According to DFT (r2SCAN), Ba2RhC2 in No. 164 has a shear modulus of 14 GPa and a Young's modulus of 39 GPa. At the r²SCAN+rVV10 level, Cd2InBi5 in No. 8 shows a net magnetic moment of 0.00 μB per atom. At the Boltzmann equation in r²SCAN level, beta-iron disilicide shows a share of the lattice thermal conductivity that is tunnelling between modes at 300 K by the Boltzmann equation in r2SCAN of 2.73 %, a ratio of the best direction's lattice thermal conductivity to the worst's at 300 K by the Boltzmann equation in r2SCAN of 1.02, a lattice thermal conductivity in its worst direction at 300 K by the Boltzmann equation in r2SCAN of 26.58 W/(m K), a mean width of the phonons, as a share of their frequency, at 300 K by the Boltzmann equation in r2SCAN of 0.32 %, a mean lattice thermal conductivity at 300 K by the Boltzmann equation in r2SCAN of 26.91 W/(m K) and a mean lattice thermal conductivity in r2SCAN at 300 K in grains of 50 nm of 13.2 W/(m K). As measured, it has a thermal conductivity of 12 W/(m K) (thermoelectric material). According to DFT (r2SCAN), the (201) surface of Cu4(SO4)Te in P213 has a surface energy of 0.43 J/m². At the r²SCAN+rVV10 level, strontium hexaaluminate (SrAl12O19) shows a volume of 9.2 Å³ per atom. At the DFT (r2SCAN) level, NbWB2 in Amm2 shows a volume of 10.8 Å³ per atom. At the DFT (r2SCAN) level, pseudobrookite-type aluminium titanate shows a free path beyond which half of the heat is carried at 300 K by the Boltzmann equation in r2SCAN of 88.9 nm, a share of the heat-carrying phonons' scattering that is by four-phonon collisions at 300 K by the Boltzmann equation in r2SCAN of 8.0 % and a lattice thermal conductivity in r2SCAN at 300 K in the best direction of 13.33 W/(m K). According to phonons alone in r²SCAN, at 300 K, YAu6Si2 in No. 123 has a mean free path of electrons at 300 K in r2SCAN of 6.2 nm. At the DFT (r2SCAN) level, CaZn5 in No. 191 shows a resistivity at 300 K of 12.2 μΩ cm. According to r²SCAN+rVV10, Mn3Fe in No. 47 has a largest atomic moment of 3.58 μB, a magnetisation of 1.23 T and a size of the spin polarisation at Fermi level of 43 %. At the harmonic phonons in HSE06 (as a correction to r²SCAN's, with PBEsol+U's Born charges) level, MnGa2O4 in Fd-3m shows a root-mean-square displacement of Ga along one axis at 298 K by HSE06 of 0.064 Å and a mean frequency of Ga's vibrations by HSE06 of 235 cm⁻¹. According to DFT (r2SCAN), Zr4Co2In3Sn2 in No. 10 has a volume of 20.4 Å³ per atom. According to DFT (r2SCAN), B33 nickel titanium has a volume of 13.5 Å³ per atom. Measurements on TiNi (P21/m) find a volume of 13.64 Å³/atom (diffraction). At the r²SCAN+rVV10 level, TaMo2 in No. 227 shows a shear modulus of 62 GPa and a Young's modulus of 172 GPa. At the r²SCAN+U level, nickel(II) orthosilicate spinel shows a formation energy of -2.05 eV per atom. When it is measured, the formation enthalpy is -1390 kJ/mol, or -2.058 eV/atom (powder, 298.15 K). At the r²SCAN+rVV10 level, RbPt2Te3 in No. 166 shows a formation energy of -0.65 eV per atom. At the r²SCAN+rVV10 level, the (10-10) surface of In2Te in P-3m1 shows a surface energy of 0.40 J/m². According to Boltzmann equation in r²SCAN+U, NiTa2O6 in P42/mnm (remark: without scattering by spins) has a mean lattice thermal conductivity in r2SCAN+U at 300 K of 6.36 W/(m K). According to DFT (r2SCAN), PrAlGeH in No. 129 has a density of 5.74 g/cm³, an energy above competing phases of 57 meV/atom and a states at Fermi level of 0.29 per eV per atom. According to r²SCAN+rVV10, BaMg2P2 in P-3m1 has a formation energy of -1.13 eV per atom. According to r²SCANh, Dy2Mo3O12 in P-421m has a formation energy of -2.71 eV per atom. According to phonons at Γ and the response to a field (r²SCAN), BaAgSeF in No. 129 (temperature: 300, bands: hse06, carriers: electrons, doping: 19) has a static permittivity, as AMSET was given it of 14.1 and a polar phonon's effective energy of 24 meV. According to DFT (r2SCAN), a (310) slab of Cs12K3Au4 in No. 229 has a surface energy of 0.11 J/m². At the r²SCAN+rVV10 level, Ni3GeS in Pnma (wavelength: 633, thickness: 10) shows a yellowness b* of 3, a chroma C* of 4, a share of sunlight that a flat surface absorbs of 44 %, a transmittance of daylight through a film 10 nm thick of 26 %, a width of the hyperbolic range of photon energy of 0.00 eV and a contrast of the reflectance between polarisations at 633 nm of 12 points. At the derived from first-order quasi-harmonic phonons in HSE06 (with r²SCAN's k-mesh correction) level, alpha-PbO2-type magnesium fluoride shows a mismatch between 17 × 10⁻⁶/K and the mean linear thermal expansion at 300 K by HSE06 of 4.96 10⁻⁶/K. At the DFT (r2SCAN) level, the (010) surface of InSi3C3N in Pm (remark: may be polar) shows a surface energy of 2.33 J/m². According to DD-r²SCANH with spin-orbit coupling, LaCuSe2 in P21/c has an excess of the least direct gap over the band gap by DD-r2SCANH of 0.00 eV. At the hybrid DFT (HSE06) level, Mg2CdZn2Se5 in Imm2 shows a calculated band gap of 2.38 eV. According to r²SCAN+U, MnSb2O4 in No. 135 has a largest atomic moment of 4.21 μB, a magnetisation of 0.00 T and a lead of parallel spins over the best other order of -26 meV per magnetic atom. Experiment gives it an ordered moment of 4.32 μB (for Mn, 5 K, neutron powder diffraction). According to DFT (r2SCAN), HgCdSeS in No. 160 has a formation energy of -0.49 eV per atom. According to r²SCAN+rVV10, Bi2SeS2 in No. 166 has a density of 6.86 g/cm³, an energy above competing phases of 42 meV/atom and a cohesive energy of 3.20 eV/atom. At the DFT (r2SCAN) level, LaRh2Si2 in No. 139 shows a calculated band gap of 0.00 eV.